DFT-HSE06 gives Cs3AuO3 (space group P-1) a calculated direct gap Eg^dir of 3.42 eV and a calculated density of 6.17 g cm⁻³.
HSEsol predicts that CdAl2S4 (space group I-42m) has a calculated direct gap Eg^dir of 3.69 eV, a calculated density of 3.20 g cm⁻³ and an energy relative to the most stable decomposition products of 43 meV per atom. As measured, CdAl2S4 (I-4) has a band gap of 3.82 eV (single crystal, 295 K, transmittance and reflectance). As measured, CdAl2S4 (thiogallate, I-4) has a density of 3.06 g/cm³.
r²SCAN+U predicts that Cr2O3F (space group P1) has a calculated direct gap Eg^dir of 0.31 eV.
DFT-HSE06 predicts that CsH3F4 (space group R3c) has a calculated direct gap Eg^dir of 9.61 eV.
r²SCAN+rVV10 gives PtPoO4 (space group P2/c) a calculated direct gap Eg^dir of 0.76 eV.
DFT-HSE06 predicts that zavaritskite (BiOF) has a calculated direct gap Eg^dir of 4.51 eV and a calculated Eg^SOC of 4.04 eV. As measured, it has a band gap of 3.64 eV (optical gap).
r²SCAN+U gives Mo2F7 (space group Cmcm) a calculated direct gap Eg^dir of 2.00 eV.
DFT-HSE06 gives CdAl3P3Se (space group P3m1) a calculated direct gap Eg^dir of 2.97 eV.
r²SCAN+U predicts that CuMn2F6 (space group P4_2/mnm) has a calculated direct gap Eg^dir of 0.43 eV.
DFT-HSE06 gives LiLuO2 (space group C2/c) a calculated direct gap Eg^dir of 5.90 eV, a calculated density of 7.42 g cm⁻³ and an energy relative to the most stable decomposition products of 44 meV per atom.
r²SCAN+U predicts that Rb2MnICl3 (space group I4mm) has a calculated direct gap Eg^dir of 4.42 eV.
DFT-PBE gives K2LiAlSb2 (space group Ibam) a calculated direct gap Eg^dir of 1.21 eV.
r²SCAN+U predicts that Mn2TiO4 (space group Fddd) has a calculated direct gap Eg^dir of 2.74 eV.
r²SCAN+rVV10 gives CuMn4AsTe3 (space group P2221) a calculated direct gap Eg^dir of 0.72 eV.
DFT-HSE06 gives CsYbI3 (space group Pnma) a calculated direct gap Eg^dir of 3.52 eV.
DFT-HSE06 gives KBi2O4 (space group R32) a calculated direct gap Eg^dir of 2.14 eV.